Simulation summary

When CaTe2O5 (P21/c) is calculated with PBE0, the static k value is 12.1. In the lab, CaTe2O5 (phase not stated) shows a static permittivity of 19.3 (ceramic, at 10 GHz).
When gamma-CuI (structure from r2SCAN with the rVV10 vdW correction) is calculated with r2SCAN+rVV10 with independent particles and HSE06's gap, where absorption reaches 1 per μm, the calculated E_g,opt is 2.74 eV. When it is measured, the band gap is 3.06 eV (sphalerite, 298 K).
When fcc Ca (Fm-3m) is calculated with r²SCAN, the average volume per atom is 43.1 A^3/atom. In the lab, it shows a volume of 43.93 Å³/atom (298 K, diffraction).
When C14 CaMg2 is calculated with AM05, the a is 6.211 Å and the lattice constant c is 9.978 Å. As measured, it has a = 6.239, c = 10.146 Å (hexagonal).
We ran rVV10 on KTaO3 (Pm-3m) (remark: the highest polar mode's) and found that its TO phonon frequency at Γ is 523 cm^-1.
When B2 MgAg (Pm-3m) is calculated with HSE, the formation energy is -0.23 eV atom⁻¹. As measured, it has a formation enthalpy of -36.9 kJ/mol (at 273 K, by solution calorimetry).
When NdGaO3 (Pnma) is calculated with HSEsol (remark: the highest polar mode's), the TO phonon frequency at Γ is 615 cm^-1.
When h-YMnO3 (P6_3cm) is calculated with LAK, the formation energy is -3.07 eV atom⁻¹.
When zircon TbVO4 is calculated with rVV10, the average volume per atom is 13.8 A^3/atom. In experiments on it, the volume is 13.58 Å³/atom (diffraction).
We ran OFR2 on rutile MnF2 (remark: in its own antiferromagnetic order) and found that its magnetization M is 0.00 μB per atom.
We ran r²SCAN on In2BP3O12 (P6_3/m) and found that its average volume per atom is 12.7 A^3/atom. In experiments on In2BP3O12 (P63/m), the volume is 12.42 Å³/atom (293 K, diffraction).
When beta-K2SO4 is calculated with PBE+D3, the average volume per atom is 15.6 A^3/atom. Experimentally, it has a volume of 15.52 Å³/atom (296 K, diffraction).